r²SCAN+rVV10 gives Ag2Sn2Te3 (P2_1/c, no. 14) a density of 6.85 g/cm³, an energy above competing phases of 103 meV/atom, a cohesive energy of 3.07 eV/atom and a states at Fermi level of 0.05 per eV per atom.

r²SCAN+rVV10 gives AgGeLi3 (Cmcm, no. 63) a magnetic moment of 0.00 μB/atom.

r²SCAN+rVV10 gives the AuCu3-type Sn3Th(110) surface a surface energy of 0.98 J/m2.

DFT-r2SCAN gives Ca4Ge4In (C2/c, no. 15) a density of 4.26 g/cm³, an energy above competing phases of 5 meV/atom, a cohesive energy of 3.61 eV/atom and a states at Fermi level of 0.24 per eV per atom.

In experiments on ZnGa2Te4 (I-4), the band gap is 1.35 eV (defect chalcopyrite, 298 K). DFT-r2SCAN gives defect chalcopyrite zinc gallium telluride (I-4, no. 82) a calculated least direct gap of 1.53 eV.

DFT-r2SCAN predicts that the (100) surface of Mn2Co3Al (Cmmm) has a surface energy of 2.42 J/m2.

DFT-r2SCAN predicts that the BaGa2Rh3(30-31) surface (P6/mmm, no. 191) has a work function of 3.53 eV.

DFT-r2SCAN gives thortveitite (scandium disilicate) a static dielectric constant of 9.8.

Experimentally, Ti3Al (P63/mmc) has a shear modulus of 59 GPa and a Young's modulus of 145 GPa (polycrystal, 298 K, stoichiometric binary). DFT-r2SCAN gives trititanium aluminide (P6_3/mmc, no. 194) a shear modulus of 65 GPa and a Young's modulus of 165 GPa.

r²SCAN+rVV10 with independent particles and HSE06's gap, where absorption reaches 1 per μm gives Ag2CdSnTe3S (Cm) a photon energy at which absorption reaches 1 per μm of 0.72 eV.

In experiments on Bi2WO6 (Pca21), the density is 9.5 g/cm³. DFT-PBEsol gives Bi2WO6 (Pca21) a density of 9.44 g/cm³.

r²SCAN with the gap of HSE06, with independent particles gives Bi4CaO9 (P2/c, no. 13) a film's extinction coefficient k at 532 nm of 0.00 and a film's refractive index n at 532 nm of 2.54.

DFT-r2SCAN gives CaCu3Ga2 (P6/mmm, no. 191) a shear modulus of 45 GPa and a Young's modulus of 117 GPa.

r²SCAN+rVV10 predicts that MgCdBe2Se4 (I-42m) has a density of 4.50 g/cm³, an energy above competing phases of 80 meV/atom and a cohesive energy of 3.66 eV/atom.

derived from AMSET without the carriers' screening of phonons (r²SCAN's bands fitted to HSE06's, with spin-orbit coupling), and from the phonons' Boltzmann equation (r²SCAN) predicts that STeZn2 (Cm, no. 8) has a peak figure of merit with holes at 600 K for the lattice scaled from 300 K of 0.126.

DFT-r2SCAN predicts that AgGaSe3Zn (C222_1, no. 20) (temperature: 300) has a lattice thermal conductivity in its best direction at 300 K by the Boltzmann equation in r2SCAN of 1.74 W/(m K), a mean lattice thermal conductivity with one isotope of each element at 300 K by the Boltzmann equation in r2SCAN of 1.52 W/(m K), a share of the heat-carrying phonons' scattering that is by four-phonon collisions at 300 K by the Boltzmann equation in r2SCAN of 28.5 %, a free path beyond which half of the heat is carried at 300 K by the Boltzmann equation in r2SCAN of 25.4 nm, a lattice thermal conductivity along a at 300 K by the Boltzmann equation in r2SCAN of 1.21 W/(m K) and a lattice thermal conductivity along b at 300 K by the Boltzmann equation in r2SCAN of 1.57 W/(m K).

G0W0@r²SCAN, with spin-orbit coupling where it matters, averaged at 300 K, over all directions gives AgCd2GaS4 (Pmn21) a mean hole mass by G0W0 of 1.05 mₑ.

DFT-r2SCAN predicts that CuHfSi2 (P4/nmm, no. 129) has a formation energy of -0.47 eV/atom.

r²SCAN, from the optical spectrum gives Be3Pd2Rh (P-3m1, no. 164) a plasma energy of the free electrons of 5.58 eV.

DFT-r2SCAN predicts that B6GaO18ScSr6 (R-3, no. 148) has a density of 4.33 g/cm³, an energy above competing phases of -11 meV/atom and a cohesive energy of 6.35 eV/atom.

DFT-r2SCAN predicts that spinel MgO4Rh2 (Fd-3m, no. 227) has an electron-phonon coupling λ with 0.05 electrons per atom in r2SCAN of 0.434, a logarithmic mean energy of the phonons that couple with 0.05 electrons per atom in r2SCAN of 40.0 meV, a superconducting temperature by anisotropic theory with 0.05 electrons per atom in r2SCAN of 2.7 K and a superconducting temperature with 0.05 electrons per atom in r2SCAN of 2.7 K.

r²SCAN+rVV10 gives GeSb3Te6 (P2_1/m, no. 11) a density of 6.07 g/cm³, an energy above competing phases of 67 meV/atom, a cohesive energy of 2.78 eV/atom and a states at Fermi level of 0.35 per eV per atom.

DFT-r2SCAN gives the SeTe3Zn4(110) surface (P-43m, no. 215) a surface energy of 0.32 J/m2.

DFT-r2SCAN predicts that zinc-blende beryllium sulfide has a lattice thermal conductivity along a at 300 K by the Boltzmann equation in r2SCAN of 149.96 W/(m K), a lattice thermal conductivity along b at 300 K by the Boltzmann equation in r2SCAN of 149.96 W/(m K), a lattice thermal conductivity along c at 300 K by the Boltzmann equation in r2SCAN of 149.96 W/(m K), a free path beyond which half of the heat is carried at 300 K by the Boltzmann equation in r2SCAN of 153.5 nm, a mean lattice thermal conductivity with one isotope of each element at 300 K by the Boltzmann equation in r2SCAN of 162.59 W/(m K) and a share of the heat-carrying phonons' scattering that is by four-phonon collisions at 300 K by the Boltzmann equation in r2SCAN of 5.2 %.